Calculated properties

ZnSrO2 (R-3m, #166), +2% biaxial strain in the (10-10) plane by PBEsol -> theoretical band gap 2.28 eV; vs measured: ZnSrO2 (Pnma): band gap = 3.95 eV (nanostructure, optical absorption edge)